Computed values

Formula; Symmetry; Case; Theory; Remark; Result; lab value
CsK₂O₈P₂Sc; P3̄m1; -1.2% strain applied along the [112̄0] axis; HSE; -; "calculated smallest direct gap 6.380 eV; energy relative to the unstrained cell 0.862 meV/atom; uniaxial stress, positive in tension -1.525 GPa"; -
GeIn₂S₄Sn; P2/m; -; GGA-PBEsol; -; elastic Debye temperature 255.5 K; -
Sr3Bi2Se6; R-3m; -0.5% uniaxial strain along [1-100]; vdW-DF-cx; -; calculated smallest direct gap 0.672 eV; -
NNb; Cm; -; r²SCAN; -; "electron-phonon coupling constant λ 0.554; electrons' mean free path at 300 K 3.559 nm"; NNb (Fm-3m): electron–phonon coupling constant 0.906 (by McMillan's formula)
O₂RbY; P6₃/mmc; cell parameters taken from CsYO₂; HSE06+BSE; -; refractive index at 589 nm with excitons 2.017; -
MoO₁₂W₃; Pm; -; r²SCAN; doubtful: the cell and its end members may not have kept one structure; energy of mixing from WO3 and MoO3 in the Pbcm structure 2.423 meV/atom; -
Si₇Sn; Amm2; -; HSE; -; calculated band gap 0.77 eV; -
In2Al5As4Sb3; R3m; on the lattice of Ga2Al5As4Sb3; r²SCAN; -; lowest optical phonon at the zone centre (negative if imaginary) 24.47 cm⁻¹; -
C; R3̄m; [11̄00], [0001] shear strain component = +2.4%; DFT-LDA; -; "energy relative to the unstrained cell -0.187 meV/atom; shear stress -0.148 GPa"; -
As₂Ga₅P₂Sb; R3m; +0.5% equibiaxial strain in (101̄0); GGA-PBEsol; -; "energy relative to the unstrained cell 0.393 meV/atom; mean in-plane stress, positive in tension 0.627 GPa"; -
In₃Mg; Pm3̄m; -; HISS+SOC; doubtful; mean Fermi velocity 14.69 10⁵ m/s; -
AgAu₂Cu₅; Cmmm; -; EAM (force field); -; "shear modulus (Hill average) 23.03 GPa; Young's modulus (Hill average) 64.94 GPa; highest zone-centre vibration of the computed cell 217.1 cm⁻¹; energy of mixing from Au3Cu5 and Ag3Cu5 in the Cmmm structure -2.119 meV/atom; Poisson's ratio (Hill average) 0.410; longitudinal speed of sound in a polycrystal 3.522 km/s"; -